formula & symmetry & case & theory & result & experiment \\
\hline
zinc-blende BP & F-43m, no. 216 & (111) biaxial strain, ε = -1.5% & GFN1-xTB (tight binding) & theoretical smallest direct gap 2.919 eV & BP (F-43m): smallest direct gap = 4.25 eV (film, photo- and electroreflectance) \\
spinel Ga2O4Zn & - & +3.6% strain applied along the [111] axis & PET-MAD-S 1.6 (machine-learned potential) & energy relative to the unstrained cell 11.75 meV/atom; uniaxial stress, positive in tension 10.30 GPa & - \\
ordered CdS0.25Se0.75 & Cm, no. 8 & - & HSE06 hybrid DFT & theoretical smallest direct gap 1.736 eV & - \\
AuCu3-type In3Sc & Pm-3m, no. 221 & (001) biaxial strain, ε = +2% & PET-MAD-S 1.6 (machine-learned potential) & energy relative to the unstrained cell 4.498 meV/atom; mean in-plane stress, positive in tension 1.602 GPa & - \\